Simulation summary

Task: estimate the r²SCAN result for In2SSe2 (Cc).
Answer: volume 29 Å³/atom

Task: estimate the MS-B86bl result for Co₃Si (cobalt silicide) (P6₃/mmc) (uniaxial strain ∥ [0001]: -1.2%).
Answer: volume 10 Å³/atom

Q: What does LAK give for Al₃PSb₂ (I4̄m2) (at 1.5 GPa)?
A: The volume is 26 Å³/atom.

Task: estimate the SevenNet-l3i5 (machine-learned potential) result for Mg6La4CdAg (Fmm2).
Answer: volume 28 Å³/atom

Q: What does MACE-MPA-0 (machine-learned potential) give for TaNb2Si6 (C222)?
A: The volume is 15 Å³/atom.

Task: estimate the PBEsol result for Rb2AgIrCl6 (P-3m1).
Answer: volume 28 Å³/atom

Task: estimate the PET-OMat-S (machine-learned potential) result for MoZn₂Ga intermetallic (P4/mmm).
Answer: volume 15 Å³/atom

Task: estimate the PBEsol result for Sc₃Sb₂Se (Immm) (uniaxial strain ∥ [100]: -2.4%).
Answer: volume 23 Å³/atom

Q: What does r²SCAN give for AgHgPSe4 (Pc)?
A: The volume is 25 Å³/atom.

Q: What does optB88-vdW give for Zn₂RhCu intermetallic (P4mm)?
A: The volume is 13 Å³/atom.

Task: estimate the rVV10+U+SOC result for CeSnO₄ (cerium tin oxide) (P4/mmm).
Answer: volume 13 Å³/atom

Task: estimate the PBEsol result for ordered ZnSi₀.₅Ge₀.₅N₂ (Pc).
Answer: volume 11 Å³/atom

Q: What does WC give for SrZn₂Y intermetallic (Fm3̄m)?
A: The volume is 24 Å³/atom.

Task: estimate the mBEEF result for WO₂ (tungsten oxide) (Fm3̄m) (at 15 GPa).
Answer: volume 9 Å³/atom
In the lab, WO2 (P21/c) at ambient pressure shows a volume of 11.09 Å³/atom (diffraction).

Q: What does OFR2 give for Sc3InN4 (Pm-3m) (at 3 GPa)?
A: The volume is 11 Å³/atom.

Task: estimate the r²SCAN+D3(BJ) result for W3MoS4O4 (Pm) (-1% uniaxial strain along [100]).
Answer: volume 15 Å³/atom

Task: estimate the HSE06 result for WMo5 (Cmmm).
Answer: volume 15 Å³/atom

Task: estimate the r²SCAN+D4 result for SiC (P4₂/mnm) (uniaxial strain ∥ [100]: -3%).
Answer: volume 10 Å³/atom
In the lab, unstrained SiC (24-layer polytype, R3m) shows a volume of 10.37 Å³/atom (diffraction).

Q: What does r²SCAN give for Ga2Al2P3As (P3m1)?
A: The volume is 21 Å³/atom.

Task: estimate the r²SCAN result for CaScNi₂Ga₂ intermetallic (P3̄m1).
Answer: volume 18 Å³/atom

Q: What does LDA give for CsCaP (cesium calcium phosphide) (P4/nmm)?
A: The volume is 32 Å³/atom.

Task: estimate the PBEsol result for ordered Sc₁.₅In₀.₅YN₃ (P3m1).
Answer: volume 12 Å³/atom

Task: estimate the r²SCAN result for ZrTaNb intermetallic (I4mm).
Answer: volume 20 Å³/atom

Q: What does PET-OMat-S (machine-learned potential) give for Co2PtPdSi2 (P4mm) (+2.25% uniaxial strain along [110])?
A: The volume is 13 Å³/atom.

Q: What does MACE-MPA-0 (machine-learned potential) give for Ca6HfSe7S (I4mm)?
A: The volume is 27 Å³/atom.

Task: estimate the LDA result for ZnGa₂S₂Te₂ (P1).
Answer: volume 24 Å³/atom

Q: What does LDA give for ordered InP₀.₅As₀.₂₅Sb₀.₂₅ (P3m1) (at 4 GPa)?
A: The volume is 26 Å³/atom.

Q: What does LDA give for La₂Ga₂AlAs₅ (lanthanum gallium aluminum arsenide) (I4̄m2)?
A: The volume is 28 Å³/atom.

Task: estimate the PET-OMat-S (machine-learned potential) result for Ta2Pd (Fmmm).
Answer: volume 17 Å³/atom

Task: estimate the PBEsol result for YCoF₆ (yttrium cobalt fluoride) (R3̄) (remark: doubtful: two programs disagree under PBEsol).
Answer: volume 16 Å³/atom

Q: What does PBEsol give for 2H-CuAlO2 (P63/mmc) (at 8 GPa)?
A: The volume is 10 Å³/atom.
Experiment gives CuAlO2 (P63/mmc) at ambient pressure a volume of 9.99 Å³/atom (diffraction).

Task: estimate the PBEsol result for BaAu₃Si (barium gold silicide) (Pm3̄m).
Answer: volume 24 Å³/atom